DFT (LDA) gives CuPbAlAs<sub>2</sub> (Pmmm) a lattice constant a of 3.548 Å, a lattice constant b of 4.965 Å, a lattice constant c of 7.009 Å, a density of 6.018 g/cm³ and a mean distance to the nearest neighbour of 2.589 Å.
DFT-PBEsol predicts that ScAl<sub>4</sub>BN<sub>6</sub> (P3m1) (at 3 gigapascals) has a lattice constant a of 3.077 Å, a lattice constant c of 14.92 Å, a density of 3.363 g/cm³, a mean distance to the nearest neighbour of 1.816 Å, a shortest distance from B to its first shell of neighbours of 1.474 Å and a longest distance from B to its first shell of neighbours of 1.474 Å.
DFT-PBE predicts that Ba<sub>3</sub>Ni<sub>4</sub>Ga<sub>4</sub> (I-43m) has a lattice constant a of 7.773 Å.
DFT-PBEsol predicts that IrCuAl2 (Cmme) has a lattice constant a of 5.066 Å, a lattice constant b of 8.049 Å, a lattice constant c of 5.201 Å, a density of 9.700 g/cm³, a mean distance to the nearest neighbour of 2.540 Å and a shortest distance from Ir to its first shell of neighbours of 2.553 Å. Measurements on it find a = 5.065 Å (X-ray powder diffraction, on the paper's own axes).
DFT-PBE gives BeCr<sub>3</sub>Al<sub>9</sub> (P6<sub>3</sub>/mmc) a lattice constant a of 7.403 Å and a lattice constant c of 7.926 Å.
DFT-PBE predicts that murashkoite (FeP) (-1% biaxial strain parallel to (001)) has a lattice constant a of 5.107 Å, a lattice constant b of 3.018 Å, a lattice constant c of 5.809 Å, a density of 6.440 g/cm³, a mean distance to the nearest neighbour of 2.221 Å and a shortest distance from P to its first shell of neighbours of 2.221 Å. When FeP (orthorhombic MnP-type, Pnma) is measured, a = 5.203, b = 3.108, c = 5.802 Å (Pnma setting, powder X-ray diffraction, on the paper's own axes). When unstrained FeP (MnP type, Pnma) is measured, the density is 6.07 g/cm³ (298 K).
DFT-PBE predicts that LiV8Ag3 (P4/mmm) has a lattice constant a of 3.079 Å and a lattice constant c of 19.06 Å.
DFT-r2SCAN gives HfZrNbN<sub>3</sub> (P3m1) (+1.6% biaxial strain parallel to (0001)) a lattice constant a of 3.243 Å, a lattice constant c of 7.658 Å, a density of 9.633 g/cm³, a mean distance to the nearest neighbour of 2.240 Å, a shortest distance from Hf to its first shell of neighbours of 2.220 Å and a longest distance from Hf to its first shell of neighbours of 2.269 Å.
DFT-PBEsol predicts that MoP (P6<sub>3</sub>/mmc) (+3% biaxial strain parallel to (0001)) has a lattice constant a of 3.290 Å, a lattice constant c of 6.274 Å, a density of 7.167 g/cm³, a mean distance to the nearest neighbour of 2.463 Å, a shortest distance from Mo to its first shell of neighbours of 2.463 Å and a longest distance from Mo to its first shell of neighbours of 2.463 Å. Experimentally, unstrained MoP (P-6m2) has a density of 7.271 g/cm³ (X-ray).
DFT-PBEsol gives Ba<sub>3</sub>In<sub>2</sub>O<sub>6</sub> (I4/mmm) (+1.2% [001] uniaxial strain) a lattice constant a of 4.171 Å, a lattice constant c of 21.78 Å, a density of 6.464 g/cm³, a mean distance to the nearest neighbour of 2.252 Å, a shortest distance from In to its first shell of neighbours of 2.084 Å and a longest distance from In to its first shell of neighbours of 2.127 Å. When unstrained Ba3In2O6 (I4/mmm) is measured, a = 4.192, c = 21.689 Å (diffraction).
DFT-PBEsol gives Pb<sub>2</sub>ZrTiO<sub>6</sub> (Amm2) (+2% [100] uniaxial strain) a lattice constant a of 4.096 Å, a lattice constant b of 7.981 Å, a lattice constant c of 8.282 Å, a density of 7.967 g/cm³, a mean distance to the nearest neighbour of 2.038 Å and a shortest distance from Pb to its first shell of neighbours of 2.426 Å.
DFT-PBE predicts that NdFe3Ni2Zn intermetallic (P63/mmc, #194) has a lattice constant a of 4.892 Å and a lattice constant c of 19.76 Å.
PBE+U gives CaCrSi<sub>2</sub>O<sub>7</sub> (Cmcm) a lattice constant a of 5.405 Å, a lattice constant b of 14.58 Å and a lattice constant c of 7.006 Å.
PBE+D3(BJ) predicts that TaMoS<sub>4</sub> (P-6m2) (+3% biaxial strain parallel to (0001)) has a lattice constant a of 3.323 Å, a lattice constant c of 11.92 Å, a density of 5.903 g/cm³, a mean distance to the nearest neighbour of 2.456 Å, a shortest distance from Mo to its first shell of neighbours of 2.440 Å and a longest distance from Mo to its first shell of neighbours of 2.440 Å.
DFT-PBEsol gives PtPdSi<sub>2</sub> (P2<sub>1</sub>/m) a lattice constant a of 5.542 Å, a lattice constant b of 3.562 Å, a lattice constant c of 5.967 Å, a density of 10.08 g/cm³, a mean distance to the nearest neighbour of 2.425 Å and a β of the conventional cell of 90.13 °.
DFT-PBE predicts that WNb2C3 (P-3m1) (-2% biaxial strain in the (0001) plane) has a lattice constant a of 3.082 Å, a lattice constant c of 7.830 Å, a density of 10.46 g/cm³, a mean distance to the nearest neighbour of 2.194 Å, a shortest distance from W to its first shell of neighbours of 2.180 Å and a longest distance from W to its first shell of neighbours of 2.180 Å.
DFT-PBEsol gives rutile-type NiF<sub>2</sub> (+1.2% biaxial strain parallel to (001)) a lattice constant a of 4.692 Å, a lattice constant c of 3.010 Å, a density of 4.846 g/cm³, a mean distance to the nearest neighbour of 1.998 Å, a shortest distance from Ni to its first shell of neighbours of 1.998 Å and a longest distance from Ni to its first shell of neighbours of 2.004 Å. In the lab, unstrained NiF2 (tetragonal, P42/mnm) shows a = 4.651, c = 3.084 Å and a density of 4.7 g/cm³.
PBE+U predicts that LiCo<sub>2</sub>C<sub>2</sub>O<sub>7</sub> (Cc) has a lattice constant a of 4.812 Å, a lattice constant b of 8.337 Å, a lattice constant c of 15.50 Å and a β of the conventional cell of 92.40 °.
DFT (LDA) gives AgZn (P4/mmm) a lattice constant a of 3.118 Å, a lattice constant c of 3.010 Å, a density of 9.834 g/cm³ and a mean distance to the nearest neighbour of 2.669 Å.
DFT-PBE gives Y<sub>2</sub>MnP<sub>3</sub> (P6<sub>3</sub>/mmc) a lattice constant a of 8.332 Å and a lattice constant c of 7.279 Å.
DFT-PBEsol gives MgCo<sub>3</sub>O<sub>4</sub> (P2/m) (-1.2% [010] uniaxial strain) a lattice constant a of 3.044 Å, a lattice constant b of 2.828 Å, a lattice constant c of 8.299 Å, a density of 6.187 g/cm³, a mean distance to the nearest neighbour of 2.054 Å and a shortest distance from Mg to its first shell of neighbours of 2.078 Å.
DFT-PBEsol gives Ag<sub>6</sub>ZnSn (Pmm2) (+2.4% biaxial strain parallel to (100)) a lattice constant a of 4.568 Å, a lattice constant b of 5.968 Å, a lattice constant c of 5.132 Å, a density of 9.866 g/cm³, a mean distance to the nearest neighbour of 2.843 Å and a shortest distance from Ag to its first shell of neighbours of 2.813 Å.
DFT-PBEsol predicts that AgLi<sub>5</sub>AlSn (R3m) (-2.4% [0001] uniaxial strain) has a lattice constant a of 4.560 Å, a lattice constant c of 21.71 Å, a density of 3.672 g/cm³, a mean distance to the nearest neighbour of 2.682 Å, a shortest distance from Al to its first shell of neighbours of 2.597 Å and a longest distance from Al to its first shell of neighbours of 2.786 Å.
DFT-PBEsol gives a free-standing 2D crystal of VSnSe<sub>4</sub> (in-plane uniaxial ε = -1%, ⊥ shortest lattice translation) a lattice constant a of 3.475 Å, a lattice constant b of 6.506 Å, a mean distance to the nearest neighbour of 2.515 Å, a height between the outermost atoms of 3.138 Å, a shortest distance from V to its first shell of neighbours of 2.459 Å and a longest distance from V to its first shell of neighbours of 2.504 Å.
DFT-PBE gives Co<sub>2</sub>NiSi<sub>6</sub> (I4/mmm) (-0.8% biaxial strain parallel to (110)) a lattice constant a of 3.812 Å, a lattice constant c of 16.02 Å, a density of 4.924 g/cm³, a mean distance to the nearest neighbour of 2.314 Å, a shortest distance from Co to its first shell of neighbours of 2.302 Å and a longest distance from Co to its first shell of neighbours of 2.335 Å.
DFT-PBE gives Nd<sub>2</sub>Ni<sub>3</sub>Al<sub>5</sub>Pb<sub>4</sub> (Cmcm) a lattice constant a of 16.98 Å, a lattice constant b of 7.887 Å and a lattice constant c of 9.402 Å.
DFT-PBEsol predicts that ilmenite TiFeO3 (R-3) (-1% uniaxial strain along [0001]) has a lattice constant a of 5.038 Å, a lattice constant c of 13.73 Å, a density of 5.008 g/cm³, a mean distance to the nearest neighbour of 1.922 Å, a shortest distance from O to its first shell of neighbours of 1.898 Å and a longest distance from O to its first shell of neighbours of 2.121 Å. In the lab, unstrained TiFeO3 (ilmenite, R-3) shows a = 5.082, c = 14.027 Å and a density of 4.72 g/cm³ (from specific gravity).
DFT-PBEsol gives CoCu (P-6m2) (-2.4% biaxial strain in the (11-20) plane) a lattice constant a of 2.431 Å, a lattice constant c of 4.070 Å, a density of 9.532 g/cm³, a mean distance to the nearest neighbour of 2.431 Å, a shortest distance from Cu to its first shell of neighbours of 2.431 Å and a longest distance from Cu to its first shell of neighbours of 2.522 Å.
DFT-PBE gives HfGeSi<sub>2</sub>O<sub>8</sub> (Pmmm) (+2.4% [100] uniaxial strain) a lattice constant a of 2.950 Å, a lattice constant b of 6.341 Å, a lattice constant c of 6.316 Å, a density of 6.119 g/cm³, a mean distance to the nearest neighbour of 1.867 Å and a shortest distance from Ge to its first shell of neighbours of 1.817 Å.
DFT-PBE predicts that rhombohedral BaTiO3 (R3m) (+2% biaxial strain in the (0001) plane) has a lattice constant a of 5.863 Å, a lattice constant c of 7.068 Å, a density of 5.520 g/cm³, a mean distance to the nearest neighbour of 2.055 Å, a shortest distance from O to its first shell of neighbours of 1.866 Å and a longest distance from O to its first shell of neighbours of 1.866 Å. In the lab, unstrained BaTiO3 (R3m) shows a = 5.654, c = 6.954 Å (diffraction). In the lab, unstrained BaTiO3 (perovskite, P4mm) shows a density of 6.02 g/cm³.
rev-vdW-DF2 predicts that SnGeBi<sub>2</sub>Te<sub>5</sub> (R3m) (+2.4% biaxial strain parallel to (0001)) has a lattice constant a of 4.456 Å, a lattice constant c of 53.24 Å, a density of 6.787 g/cm³, a mean distance to the nearest neighbour of 3.054 Å, a shortest distance from Te to its first shell of neighbours of 2.913 Å and a longest distance from Te to its first shell of neighbours of 3.315 Å.
DFT-PBEsol gives HfSi3O8 (Fmm2) (at 3 GPa) a lattice constant a of 5.433 Å, a lattice constant b of 12.84 Å, a lattice constant c of 13.68 Å, a density of 2.720 g/cm³ and a mean distance to the nearest neighbour of 1.630 Å.